Calculated properties

At the HSE06 level, Hf2B3C (space group Imm2, no. 44) (keeping the Y2B3C lattice) shows a calculated band gap E_g of 0.00 eV. At the r2SCAN level, hR24-tungsten triboride shows a phonon-limited in-plane resistivity ρ_ab at 300 K of 15.65 μΩ cm, a 300 K lattice-scattering resistivity along c of 13.84 μΩ cm, a λ_ep of 0.197 and an average distance an electron travels between collisions at 300 K of 22.86 nm. At the SevenNet-0 (machine-learned potential) level, SbSO3F (space group P21/m) shows a heat of formation of -1.47 eV atom⁻¹. At the AM05 level, ordered Mg0.5Hg0.5O (space group R-3m, no. 166) shows a mean atomic volume of 13.5 Å3/atom. At the SevenNet-0 (machine-learned potential) level, Ga5Al2As4Sb3 (space group R3m, no. 160) (-1.5% isotropic strain within the (10-10) plane) (remark: without LO-TO splitting) shows a top zone-centre optical mode of 333 cm⁻¹. At the r2SCAN level, MoRh2Si (space group P4/mmm, no. 123) shows a mean density of states in a window of roughly ±0.4 eV centred on E_F of 0.592 states/eV per atom and a highest zone-center phonon frequency of the computed cell of 389.6 cm⁻¹. According to r2SCAN, cubic titanium trialuminide has a lowest zone-center optical phonon frequency (negative if imaginary) of 271.4 cm⁻¹. At the PBEsol level, ZrNiZnAl (space group P-3m1, no. 164) shows a mean atomic volume of 15.3 Å3/atom. At the r2SCAN+rVV10 level, Zr2InS (space group R3m, no. 160) shows a mean atomic volume of 20.6 Å3/atom. According to PBEsol, ilmenite-type sodium manganese trichloride (+1.5% isotropic strain within the (11-20) plane) (remark: without LO-TO splitting) has a top zone-centre optical mode of 237 cm⁻¹. According to PBEsol, TiNb2Mo3 (space group Cmmm, no. 65) has a lowest zone-center optical phonon frequency (negative if imaginary) of 64.29 cm⁻¹, a λ_ep of 0.585 and an average distance an electron travels between collisions at 300 K of 6.807 nm. At the PET-OMAD-S (machine-learned potential) level, CsIn4Br5 (space group I4/m) shows a heat of formation of -0.91 eV atom⁻¹. According to HSE06, Cd2InPN4 (space group Pmn2_1, no. 31) has a calculated smallest valence-to-conduction band gap at the same k-point of 1.473 eV. At the PBEsol level, VCo3Se4 (space group P-43m, no. 215) shows a bulk modulus B of 61 GPa. According to HSE06, ZrIn2Ga (space group P4/mmm, no. 123) has a mean density of states in a window of roughly ±0.2 eV centred on E_F of 0.334 states/eV per atom and a Fermi-surface average of v_F of 7.186 10⁵ m/s. At the HSE06 level, Fe7Mn (space group Im-3m, no. 229) shows a bulk modulus B of 146 GPa. At the PBEsol level, Al8As5Sb3 (space group R3m) shows a lowest zone-center optical phonon frequency (negative if imaginary) of 30.11 cm⁻¹, a mean phonon thermal conductivity κ_ph at a temperature of 300 K of 24.58 W/mK, a phonon thermal conductivity perpendicular to the c-axis at 300 K of 29.37 W/mK, a κ_L,c(300 K) of 15.00 W/mK and a direction-averaged lattice contribution to the thermal conductivity at 300 K with every element isotopically pure of 24.78 W/mK. When CoPS (pyrite-type derivative, tetragonal) is measured, the band gap is 0.4 eV (298 K). According to B1WC, cobalt phosphosulfide (space group Pmn2_1, no. 31) has a calculated band gap E_g of 1.17 eV. According to PBEsol, B4N2PAs (space group R3m, no. 160) has a bulk modulus B of 206 GPa. In the lab, Rb2SnCl6 (Fm-3m) shows an optical gap of 4.42 eV (powder, diffuse reflectance). At the HSE06 level, rubidium hexachlorostannate (space group P-3m1, no. 164) shows a calculated band gap E_g of 4.06 eV. According to PET-OMAD-S (machine-learned potential), IST (space group Immm, no. 71) (remark: without LO-TO splitting) has a top zone-centre optical mode of 124 cm⁻¹. When unstrained RuAs2 (Pnnm) is measured, the volume is 16.61 Å³/atom (diffraction). According to PBEsol, marcasite-type ruthenium diarsenide (uniaxially strained by +3% along [001]) has a mean atomic volume of 16.9 Å3/atom. At the LDA level, ScAl4Sb2P3 (space group P1, no. 1) shows a heat of formation of -0.45 eV atom⁻¹. According to PBEsol, ordered AlP0.75Sb0.25 (space group Pmm2, no. 25) has a heat of formation of -0.42 eV atom⁻¹.